Calculated properties

The (112̄0) facet of AuPd in No. 187 (t_film = 5.6 Å) was studied in GGA-PBE, where its work function equals 5.19 eV.
Within PET-OMat-S (machine-learned potential), a neutral missing Ge atom in GeMgSSe in No. 160 (28-atom cell, μi = μi(pure element)) is found to have a formation energy E_f of 0.66 eV.
Be₄SSe₃ in No. 215 was studied in r²SCAN, where its mean high-frequency relative permittivity equals 5.423, its mean long-wavelength refractive index equals 2.329 and its Δn (ne − no) equals 0.000.
Within PBE+D3(BJ), Ta substituting for Hf (site 2 of 2) in Hf₂Se₃Te₃Zr in No. 156 (on 1 of 8 sublattice sites) is found to have a density of states within about 0.4 eV of the Fermi energy of 0.279 states/eV per atom.
The (010) facet of O₄OsPt in No. 65 (t_film = 12.9 Å) was studied in AM05, where its density of states within about 0.2 eV of the Fermi energy equals 0.752 states/eV per atom.
The (010) facet of Hf₂SiSn in No. 11 (t_film = 3.9 Å) was studied in PET-MAD-S 1.6 (machine-learned potential), where its specific surface energy equals 1.51 J m⁻².
CN₂Nb₄ in No. 119 was studied in GGA-PBEsol, where its wavenumber of the lowest-lying optical phonon at the Brillouin zone centre (negative if imaginary) equals 149.9 cm⁻¹.
Within r2SCAN+rVV10, a neutral Se antisite on the S site in Al₄SSe₃ in No. 156 (32-atom supercell) is found to have a calculated largest eigenvalue gap in the neighborhood of the Fermi level of 1.419 eV and a calculated E_gap (HOMO-LUMO) of 1.419 eV.
Within DFT-LDA, RhO2 in P42/mnm is found to have a density of states within about 0.2 eV of the Fermi energy of 0.605 states/eV per atom.
The (010) facet of CN₂Nb₂Ta in No. 44 (t_film = 6.6 Å) was studied in GGA-PBEsol, where its average nearest-neighbour interatomic distance equals 2.125 Å, its film thickness t from the outermost nuclear positions equals 4.696 Å and its separation of the closest pair of atoms equals 2.022 Å.
HfN₄Ti₂Zr in No. 119 was studied in GGA-PBE, where its density of states within about 0.4 eV of the Fermi energy equals 0.418 states/eV per atom.
When BaN8Si6 (Imm2) is measured, a = 7.932, b = 9.344, c = 4.836 Å (powder X-ray diffraction, on the paper's own axes). BaN₈Si₆ in No. 44 was studied in GGA-PBEsol, where its lattice parameter a equals 7.936 Å, its cell length b equals 9.364 Å and its lattice constant c equals 4.838 Å.